First-principles data

We ran LAK on Al3Ga2P3As2 (R3m) and found that its volume is 22.0 Å³ per atom.
We ran DFT (PBE) on Sc2Zn2CP2 (P-6m2) (under biaxial strain of -3.6% in the (0001) plane) and found that its strain normal to the (0001) plane is 1.135 %.
We ran PET-OMat-S (machine-learned potential) on a two-dimensional crystal of lanthanum tritelluride (remark: doubtful: it relaxed to a cell whose proportions differ from the given one's by over 8%) and found that its lowest optical phonon at the zone centre (negative if imaginary) is 14.66 cm⁻¹.
In experiments on unstrained SiC (3C (zinc blende), F-43m), the highest zone-centre phonon is 797.5 cm⁻¹ (292 K, FTIR reflectance). When 3C-SiC (F-43m) (+2.4% uniaxial strain along [001], other dimensions held) is calculated with MACE-MPA-0 (machine-learned potential) (remark: without LO-TO splitting), the highest zone-center phonon frequency is 725 cm⁻¹.
We ran DFT (PBE) on lanthanum yttrium scandium oxide (La2YScO6) (P3m1) (remark: doubtful: it includes the strain energy of another functional's geometry) and found that its formation energy is -3.45 eV per atom.
When the Os-Ru-Al compound OsRuAl4 (C2/m) is calculated with DFT (PBEsol), the shortest distance from Os to its first shell of neighbours is 2.595 Å and the longest distance from Os to its first shell of neighbours is 3.141 Å.
When the Pd-Au compound PdAu (R-3m) (under biaxial strain of +1% in the (0001) plane) is calculated with PET-MAD-S 1.6 (machine-learned potential), the volume is 16.4 Å³ per atom.
When BaSrF4 (Imma) is calculated with SevenNet-0+D3(BJ) (machine-learned potential), the bulk modulus is 60 GPa.